DFT results

At the r2SCAN meta-GGA level, CsLa(CN2)2 (R-3m) shows an atomic volume of 20 Å^3/atom.

According to r2SCAN meta-GGA, KBeNbO4 (Pna21, #33) has an atomic volume of 15 Å^3/atom.

According to r2SCAN+rVV10, Na2LiI3Br2 (C2/m, #12) has an atomic volume of 31 Å^3/atom.

At the r2SCAN+rVV10 level, NbOBrCl (C2, #5) shows an atomic volume of 21 Å^3/atom.

At the optB86b-vdW level, TlF-II shows an atomic volume of 21 Å^3/atom. Experimentally, it has a volume of 21.68 Å³/atom (diffraction).

At the r2SCAN meta-GGA level, SrPt3Sb (I4mm, #107) shows an atomic volume of 21 Å^3/atom.

According to r2SCAN meta-GGA, InGa2BO6 (Pnma, #62) has an atomic volume of 10 Å^3/atom.

According to r2SCAN meta-GGA, Sc3B4 (Immm, #71) has an atomic volume of 12 Å^3/atom.

At the r2SCAN+rVV10 level, CsSc(SO4)2 (P-3, #147) shows an atomic volume of 16 Å^3/atom.

At the r2SCAN meta-GGA level, KC2O3F3 (P1, #1) shows an atomic volume of 15 Å^3/atom.

At the DFT (PBEsol) level, La4YAcIn2 (I4/mmm, #139) shows an atomic volume of 31 Å^3/atom.

At the r2SCAN+rVV10 level, Ca5Tl4F2 (I4/mmm, #139) shows an atomic volume of 24 Å^3/atom.

At the r2SCAN+rVV10 level, NaOH (P4/nmm, #129) shows an atomic volume of 10 Å^3/atom. As measured, NaOH (P21/m) has a volume of 10.98 Å³/atom (diffraction).

At the r2SCAN+rVV10 level, RbAu3Te2 (P-3m1, #164) shows an atomic volume of 32 Å^3/atom.

According to r2SCAN meta-GGA, Cs2HgI4 (I4/mmm) has an atomic volume of 50 Å^3/atom. In experiments on Cs2HgI4 (P21), the volume is 50.80 Å³/atom (diffraction).

At the HSE06 hybrid DFT level, Ba2HfTiN4 (P4mm, #99) shows an atomic volume of 17 Å^3/atom.

At the r2SCAN meta-GGA level, ZrRh6SiB3 (P-6m2, #187) shows an atomic volume of 12 Å^3/atom.

According to rev-vdW-DF2, Zr2ONI2 (Pmm2, #25) has an atomic volume of 24 Å^3/atom.

At the r2SCAN meta-GGA level, SnP2S7 (C2, #5) shows an atomic volume of 28 Å^3/atom.

According to HSE06 hybrid DFT, Sr2GaGeN (P21/m) has an atomic volume of 23 Å^3/atom.

At the r2SCAN+rVV10 level, cubic RbBH4 (F-43m, #216) shows an atomic volume of 13 Å^3/atom.

At the r2SCAN+rVV10 level, KNaMg2As2 (P4mm, #99) shows an atomic volume of 25 Å^3/atom.

According to r2SCAN meta-GGA, VSiAs (P4/nmm) has an atomic volume of 14 Å^3/atom.

According to r2SCAN+rVV10, LiAl2Se3I (Cm, #8) has an atomic volume of 26 Å^3/atom.